Computed values

- Ce$_2$O$_2$S [No. 164], (11$\bar{2}$0) slab, t$_{film}$ = 3.9 Å: HSE06 (remark: doubtful) theoretical energy band gap 2.29 eV
- VMo$_4$ [No. 166]: SevenNet-0 (machine-learned potential) lowest optical-branch frequency at the BZ center (negative for an imaginary mode) 62.88 cm^-1
- Y3AgGa12 [P4/mmm], neutral Y vacancy (site 2 of 2), 32-atom cell: SCAN+rVV10 N(E) within ~0.4 eV of E$_F$ 0.360 states/eV per atom
- MgAl$_2$O$_4$ spinel [No. 227], Mn$_{Al}$ center, 1 in every 16 substituted: HSE06 (remark: doubtful: it includes the strain energy of another functional's geometry) substitution energy E$_{sub}$ 3.56 eV
- HfPtGe [No. 62], (001) slab, t$_{film}$ = 7.6 Å: r2SCAN+rVV10 specific surface energy 2.39 J/m2
- Co$_3$Zn [No. 187]: PET-OMat-S (machine-learned potential) heat of formation 0.02 eV per atom
- Mg$_{14}$InSn [No. 123], N$_{i}^{×}$ center, supercell size: 32 atoms, reference: pure elements: TM (remark: doubtful: it includes the strain energy of another functional's geometry) formation energy -1.47 eV
- tetragonal SrTiO$_3$ [No. 140]: optB86b-vdW theoretical largest energy gap near the Fermi level 1.882 eV, theoretical energy gap between occupied and unoccupied states 1.882 eV [experiment: band gap 3.22 eV (perovskite, single crystal, 8 K, photoluminescence)]